Computed values

[HSE06+D3(BJ)] C2H4Sb4 (space group P2_1/c, no. 14), +2% biaxial strain in the (010) plane: computed band gap = 0.0 eV
[revTPSS] PbZn2SnSe4 (space group Pmmm, no. 47) (remark: doubtful: it includes the strain energy of another functional's geometry): heat of formation = -0.3 eV/atom
[rVV10] C20H8Cl4N2 (space group P2_1/c, no. 14), at 1 GPa: computed minimum direct energy gap = 0.402 eV
[r2SCAN] CoB4O7 (space group Cmcm, no. 63), spins alternating (001) planes: volume = 8 A^3/atom
[HISS] YZnSb (space group P63/mmc): computed band gap = 0.0 eV
[HSE06] CuInGeS4 (space group I-4): computed band gap = 2.5 eV
[PBEsol] Cu4Ni2SiGeO10 (space group Cm, no. 8), +0.75% uniaxial strain along [001]: spin polarization ratio near the Fermi energy = -9.55 %, max. atomic spin moment m_s = 1.535 Bohr magnetons
[PBEsol] Cr2NbVO8 (space group P2/m, no. 10): volume = 10 A^3/atom
[mBEEF] W2Ni (space group I4/mcm, no. 140): DOS near E_F (about ±0.2 eV) = 1.004 states/eV per atom
[PBEsol] RbNa2AgO2 (space group I4/mmm, no. 139) (remark: doubtful): directional harmonic mean hole mass ⟨1/m_h*⟩⁻¹ = 2.146 m_0
[r2SCAN] CsBrF6 (space group R-3m, no. 166), +3% uniaxial strain along [0001]: energy difference ΔE with respect to the unstrained lattice = 0.290 meV per atom, axial stress under uniaxial loading (tensile positive) = 0.437 GPa
[r2SCAN] metacinnabar (HgS), +3.6% uniaxial strain along [110]: crystal density = 7.330 g/cm^3, mean NN distance = 2.579 Å, d_min(S–first shell) = 2.579 Å, longest S–neighbour distance in the first coordination sphere = 2.580 Å, mean transverse strain ε_trans = -1.399 %; vs measured: unstrained HgS (β (black), F-43m): density 7.73 g/cm³ (powder)
[HSE06] Sr5La (space group P4/mmm, no. 123): DOS near E_F (about ±0.2 eV) = 1.042 states/eV per atom
[OFR2] CoNi2Ga3 (space group P4/mmm, no. 123): DOS near E_F (about ±0.2 eV) = 0.517 states/eV per atom
[v2-sregTM] ZrNbSe4 (space group P2/m), +3% uniaxial strain along [001], other dimensions held: DOS near E_F (about ±0.2 eV) = 0.480 states/eV per atom
[PBEsol] Hf2Zr2RuRh3 (space group Cm, no. 8): heat of formation = -0.8 eV/atom
[PBEsol] Na2InGaSe4 (space group Amm2): computed band gap = 0.7 eV
[r2SCAN] Cu3PSe4 (space group Pmn2_1, no. 31), -1% biaxial strain in the (001) plane: energy difference ΔE with respect to the unstrained lattice = 2.034 meV per atom, mean in-plane stress σ_∥ (positive = tensile) = -1.473 GPa
[M06-HF] RbAuI4O12 (space group C2, no. 5): computed band gap = 10.1 eV; vs measured: band gap 2.5 eV
[PET-MAD-S 1.6 (machine-learned potential)] ZrGa6 (space group Fm-3m, no. 225): volume = 18 A^3/atom
[r2SCAN+rVV10] Mg3Ga2O6 (space group R3m, no. 160): volume = 11 A^3/atom
[WC] MnRu4Pb3 (space group I4/mmm, no. 139): DOS near E_F (about ±0.4 eV) = 0.636 states/eV per atom, max. atomic spin moment m_s = 3.395 Bohr magnetons
[r2SCAN] Co21B6Sn2 (space group Fm-3m, no. 225): net magnetic moment μ = 0.9 μB per atom; vs measured: saturation moment per atom 0.514 μB (tau (Cr23C6 type), per Co atom, extrapolated to 0 K and infinite field)
[vdW-DF-cx] TiZr3S4Se4 (space group P3m1, no. 156) (remark: doubtful: the gap is so narrow that the bands may be inverted): CBM effective mass = 0.54 m_0